DFT results

crystal & symmetry & system & experiment & theory & remark & result \\
\hline
tetragonal LaCr$_{2}$SiGeC & No. 99 & - & - & PBEsol & - & net spin moment 0.11 μB per atom \\
CeFe2Al3 & P6/mmm & - & - & PBEsol & doubtful & ΔH$_{f}$ -0.29 eV per atom \\
NaCuPS4 & I-4 & - & - & WC & doubtful: the run may have ended in a false, metastable or unconverged electronic or spin state & average DOS within approximately ±0.2 eV of the Fermi level 0.690 states/eV per atom; maximum site-projected spin moment 0.000 Bohr magnetons \\
tetragonal Sc$_{3}$Au$_{2}$Hg & No. 123 & - & - & PBEsol & - & compression modulus 106 GPa \\
tetragonal ordered Hg$_{0.25}$Zn$_{0.75}$Se & No. 115 & - & - & PET-OMat-S (machine-learned potential) & - & ΔH$_{f}$ -0.57 eV per atom \\
orthorhombic ordered SrSe$_{0.25}$Te$_{0.75}$ & No. 65 & under uniaxial strain of -1.2% in the [100] direction & - & GLLB-SC & doubtful & average electron effective mass 0.38 m0 \\
tetragonal CoPd$_{3}$ & No. 129 & in the CoNi$_{3}$ lattice & unstrained CoPd3 (phase not stated): saturation moment per atom = 0.84 μB & optB88-vdW & - & net spin moment 0.41 μB per atom \\
Ti2N2O & P-3m1 & - & - & MACE-MPA-0 (machine-learned potential) & doubtful: the cell is unstable against strain in DFT & elastic stiffness constant C$_{11}$ 331.1 GPa; elastic stiffness constant C$_{12}$ 197.0 GPa; elastic stiffness constant C$_{13}$ 150.6 GPa; elastic stiffness constant C$_{33}$ 278.4 GPa; elastic stiffness constant C$_{44}$ 57.08 GPa \\
TaW6Ti & P4/mmm & - & - & vdW-DF3-opt1 & - & average DOS within approximately ±0.2 eV of the Fermi level 0.541 states/eV per atom \\
orthorhombic Mo$_{3}$Ru$_{4}$Co & No. 35 & - & - & HSE06 & - & compression modulus 302 GPa \\
cubic Ba$_{2}$CoPO$_{6}$ & No. 225 & ↑↓↑↓ spin stacking of (111) planes & - & r²SCAN & - & average DOS within approximately ±0.4 eV of the Fermi level 0.456 states/eV per atom; maximum site-projected spin moment 2.881 Bohr magnetons \\
AlB5N5As & P-6m2 & - & - & HLE17 & - & reflectivity at 589 nm 15.94 %; real refractive index (589 nm) 2.181; 589 nm extinction coefficient 0.509; real refractive index (193 nm) 1.625; 193 nm extinction coefficient 0.504 \\
In6Al2P3As5 & R3m & - & - & HSE06 & - & calculated direct band gap 1.000 eV \\
monoclinic MgZnIn & No. 12 & - & - & PBEsol & - & volume per atom 20.4 Å³ per atom \\
trigonal CoCu$_{2}$In$_{3}$ & No. 164 & - & - & PET-OMat-S (machine-learned potential) & without LO-TO splitting & highest phonon wavenumber at q = 0 (without LO–TO splitting) 165 cm^-1 \\
tetragonal Nb$_{4}$VCo$_{5}$ & No. 123 & - & - & BEEF-vdW & - & average DOS within approximately ±0.2 eV of the Fermi level 1.101 states/eV per atom \\
monoclinic CoRuP$_{2}$ & No. 11 & under uniaxial strain of +0.5% in the [010] direction & - & PBEsol & - & average DOS within approximately ±0.2 eV of the Fermi level 0.376 states/eV per atom \\
Y2ZnIn & Amm2 & - & - & HSE12 & - & average DOS within approximately ±0.2 eV of the Fermi level 0.510 states/eV per atom; mean magnitude of the group velocity on the Fermi surface 4.397 10⁵ m/s \\
NaSrRhF6 & P312 & - & - & PET-MAD-S 1.6 (machine-learned potential) & - & Voigt–Reuss–Hill shear modulus 19.96 GPa; Young's modulus (Voigt–Reuss–Hill average) 53.64 GPa; elastic stiffness constant C$_{11}$ 79.94 GPa; elastic stiffness constant C$_{12}$ 48.36 GPa; elastic stiffness constant C$_{13}$ 49.08 GPa; elastic stiffness constant C$_{33}$ 65.81 GPa \\
Sc3IrZn2 & I4/mmm & +1% biaxial strain in the (001) plane & - & r²SCAN & - & average DOS within approximately ±0.4 eV of the Fermi level 0.539 states/eV per atom; ΔE vs. the undeformed cell 1.834 meV atom⁻¹; mean biaxial stress (tension positive) 1.663 GPa \\
Ca2NiN2 & I4/mmm & - & volume = 15.56 Å³/atom (297 K, diffraction) & PET-OMat-S (machine-learned potential) & - & volume per atom 15.5 Å³ per atom \\
Sr2RhZn & Amm2 & - & - & PBEsol & - & volume per atom 27.2 Å³ per atom \\
tetragonal AuInGeSe$_{4}$ & No. 82 & in the AgInGeSe$_{4}$ lattice & - & MS2 & - & calculated direct band gap 0.806 eV \\
trigonal hafnium(IV) sulfide & No. 164 & in the HfSe$_{2}$ lattice & unstrained HfS2 (P-3m1): highest zone-centre phonon = 336 cm⁻¹ (single crystal, Raman scattering) & rev-vdW-DF2 & without LO-TO splitting & highest phonon wavenumber at q = 0 (without LO–TO splitting) 303 cm^-1 \\
trigonal KPdAu$_{3}$C$_{6}$N$_{6}$ & No. 149 & - & - & PBEsol & - & ΔH$_{f}$ 0.36 eV per atom \\
trigonal ordered HfSe$_{0.5}$S$_{0.5}$ & No. 164 & in the Ti$_{2}$SeS lattice & - & HSE06 & - & average DOS within approximately ±0.4 eV of the Fermi level 0.308 states/eV per atom \\
hexagonal La$_{3}$CuPbS$_{7}$ & No. 173 & - & - & PET-OMat-S (machine-learned potential) & - & ΔH$_{f}$ -1.45 eV per atom \\
Pd2AsTe3 & P-3m1 & - & - & MACE-MPA-0 (machine-learned potential) & - & ΔH$_{f}$ -0.26 eV per atom \\
Nb2MoO8 & C2/m & - & - & HSE06 & - & calculated VBM–CBM gap 0.79 eV \\
triclinic Cd$_{2}$GeSe$_{4}$ & No. 1 & - & - & r²SCAN & - & calculated VBM–CBM gap 0.65 eV \\
monoclinic TiV$_{2}$SnS$_{8}$ & No. 10 & - & - & optB86b-vdW & - & average DOS within approximately ±0.4 eV of the Fermi level 0.557 states/eV per atom; spin polarization ratio near the Fermi energy 59.77 %; maximum site-projected spin moment 1.067 Bohr magnetons \\
zinc-blende CdTe & F-43m & - & electron mass = 0.11 m_e (density-of-states) & r²SCAN & - & average electron effective mass 0.09 m0 \\